Calculated properties

DFT-LDA run on Ga2In3N5 in Cm (remark: doubtful: the gap is so narrow that the bands may be inverted) finished: hole effective mass (harmonic mean over directions) = 0.113 m_0
rVV10 run on MoW2NbS8 in P-6m2 finished: formation energy from the elements = -0.97 eV/atom
GGA-PBEsol run on GdScFe4 in F-43m, at 12 GPa (remark: not the ground state) finished: calculated band gap Eg = 0.00 eV
PBE+D3(BJ) run on Mo2S3Te in P3m1, uniaxially strained by +1.5% along [0001], zero transverse strain finished: average nearest-neighbour interatomic distance = 2.460 Å, minimum first-shell distance around S = 2.398 Å, longest S bond length in the first coordination shell = 2.421 Å
GGA-PBEsol run on NbMnSi in P-62m, -1.5% biaxial strain in the (0001) plane finished: out-of-plane strain normal to (0001) = 2.156 %
rev-vdW-DF2 run on Zn2GeTe3 in P3m1 finished: length of lattice vector a = 4.328 Å, lattice parameter c = 11.72 Å, mass per unit volume = 5.120 g/cm³, average nearest-neighbour interatomic distance = 2.691 Å
HSE06@PBE run on corundum-type Ta2Mg4O9, (11-20) biaxial strain, ε = -1.5% finished: calculated band gap Eg = 6.05 eV
DFT-LDA run on NiLi2H4 in I4/mmm finished: formation energy from the elements = -0.36 eV/atom
rigid-ion Morse (force field) run on LiNbO3-type SnMgO3, -1% [0001] uniaxial strain (remark: without LO-TO splitting) finished: highest phonon wavenumber at q = 0 (without LO–TO splitting) = 802 cm-1
GGA-PBE run on V2N in P-3m1 finished: atomic volume = 10.6 Å³ per atom
r²SCAN run on ZrGeO4 in Cmmm finished: bulk modulus B0 = 230 GPa [experiment: ZrGeO4 (I41/a): bulk modulus 238 GPa (high-pressure angle-dispersive powder X-ray diffraction)]
HSE06@PBE run on C2SiN4 in Cc, [010], [001] shear strain component = +0.75% (remark: doubtful: the k-points may have missed a band edge, or a crossing of bands) finished: calculated band gap Eg = 2.93 eV
GGA-PBEsol run on CaSnO3 in R-3, +0.5% uniaxial strain along [0001] finished: length of lattice vector a = 5.506 Å, lattice parameter c = 15.33 Å, mass per unit volume = 5.120 g/cm³, average nearest-neighbour interatomic distance = 2.108 Å, minimum first-shell distance around O = 2.064 Å, longest O bond length in the first coordination shell = 2.452 Å [experiment: unstrained CaSnO3 (R-3): a = 5.487, c = 15.287 Å (diffraction); unstrained CaSnO3 (perovskite type, Pnma): density 5.572 g/cm³ (X-ray cell volume)]
GGA-PBE run on CdSiO3 in C2/m, -3% biaxial strain in the (100) plane finished: longest Cd bond length in the first coordination shell = 2.905 Å, out-of-plane strain normal to (100) = 12.44 %
GGA-PBEsol run on α-MgLiP (remark: without LO-TO splitting) finished: highest phonon wavenumber at q = 0 (without LO–TO splitting) = 348 cm-1
PBE+D3(BJ) run on Sn2SSe3 in P-3m1, -1% biaxial strain in the (0001) plane finished: conduction-band effective mass = 0.29 m_0
MACE-MPA-0 (machine-learned potential) run on ZnCd2MgO4 in Pm (remark: without LO-TO splitting) finished: highest phonon wavenumber at q = 0 (without LO–TO splitting) = 500 cm-1
GGA-PBE run on NbTa2C3 in P-6m2 finished: atomic volume = 11.6 Å³ per atom
DFT-LDA run on TaS2, freestanding sheet finished: E_vac − EF = 6.07 eV
GGA-PBEsol run on GaIn2P2As in P-3m1 finished: D(E) averaged from about 0.2 eV below to about 0.2 eV above EF = 0.455 states/eV per atom
PET-OMat-S+D3(BJ) (machine-learned potential) run on zinc-blende AlP in F-43m finished: bulk modulus B0 = 88 GPa [experiment: bulk modulus 95 GPa]
r²SCAN run on NiAs-type TiS, (0001) biaxial strain, ε = +1.5% finished: frequency of the lowest Γ-point optical mode (negative values denote imaginary frequencies) = 239.2 cm-1
GGA-PBE run on SnZrSr2O6 in P4/mbm finished: highest phonon frequency at q = 0 for the cell used in the calculation = 764.5 cm-1, relative energy E_rel (reference: I4/m ordering) = 8.828 meV atom⁻¹
r²SCAN run on MnS in Cmc21, +1.5% uniaxial strain along [100] (remark: doubtful) finished: hole effective mass (harmonic mean over directions) = 0.942 m_0